Calculated properties

1. Sr2BN2F (space group Pnma), Al on the B site (AlB), dopant: Al, 25%: HSE theoretical widest gap near the Fermi level 2.643 eV, theoretical gap between filled and empty levels 2.643 eV
2. Pb7S2Se2Te3 (space group P-1): GGA-PBEsol theoretical widest gap near the Fermi level 0.264 eV, theoretical gap between filled and empty levels 0.264 eV
3. ordered In0.25Al0.75N (space group Cmmm), Sc on the In site (ScIn), 1 in every 4 substituted: GGA-PBEsol theoretical widest gap near the Fermi level 3.066 eV, theoretical gap between filled and empty levels 3.066 eV
4. ordered Mg0.5Cd0.25Zn0.25Te (space group Amm2), neutral Cd-on-Zn antisite defect (CdZn), simulation box of 48 atoms: OFR2 theoretical widest gap near the Fermi level 1.632 eV, theoretical gap between filled and empty levels 1.632 eV
5. lithium niobate-type magnesium metatitanate, Sc on the Ti site (ScTi), 1 in every 8 substituted: HSE theoretical widest gap near the Fermi level 4.642 eV, theoretical gap between filled and empty levels 0.000 eV, net spin moment of the cell 1 μB, largest spin moment on one atom 0.158 μB; vs experiment: undoped MgTiO3 (R-3): band gap = 3.7 eV (298 K)
6. scheelite-type calcium molybdenum oxide (space group I4_1/a): DD-RSH-CAM theoretical widest gap near the Fermi level 6.762 eV, theoretical gap between filled and empty levels 6.762 eV; vs experiment: band gap = 3.87 eV (powder, optical band gap)
7. Cd4Hg2S3Te3 (space group P1): PBE0-1/3 theoretical widest gap near the Fermi level 1.699 eV, theoretical gap between filled and empty levels 1.699 eV
8. In3Al3PAs5 (space group R3), neutral native Al interstitial (Al_i), simulation box of 24 atoms: HSE theoretical widest gap near the Fermi level 0.751 eV, theoretical gap between filled and empty levels 0.000 eV
9. ordered Na0.5Li0.5SnBr3 (space group R3), neutral Br monovacancy (VBr) (site 2 of 2), simulation box of 30 atoms: r²SCAN theoretical widest gap near the Fermi level 1.067 eV, theoretical gap between filled and empty levels 0.767 eV
10. Sc2HfSiO7 (space group Cm): M11 theoretical widest gap near the Fermi level 11.78 eV, theoretical gap between filled and empty levels 11.78 eV
11. Cu2ZrSSeTe (space group P-1): M11 theoretical widest gap near the Fermi level 5.399 eV, theoretical gap between filled and empty levels 5.399 eV
12. CdHg2SeTe2 (space group I-4m2), Sb on the Te site (SbTe), 1 in every 10 substituted: HISS theoretical widest gap near the Fermi level 0.538 eV, theoretical gap between filled and empty levels 0.000 eV
13. HgMnF6 (space group R-3), neutral H interstitial (H_i), simulation box of 32 atoms: DSH (remark: doubtful) theoretical widest gap near the Fermi level 5.077 eV
14. Tl5Se2I (space group I4/mcm): r²SCAN theoretical widest gap near the Fermi level 1.021 eV, theoretical gap between filled and empty levels 1.021 eV
15. 2H-barium nickel trioxide (space group P6_3/mmc), Si on the Ni site (SiNi), 1 in every 6 substituted: HSE theoretical widest gap near the Fermi level 3.252 eV, theoretical gap between filled and empty levels 3.252 eV
16. disilver trioxide (space group Fdd2), W on the Ag site (WAg), 1 in every 12 substituted: HSE theoretical widest gap near the Fermi level 1.194 eV, theoretical gap between filled and empty levels 0.000 eV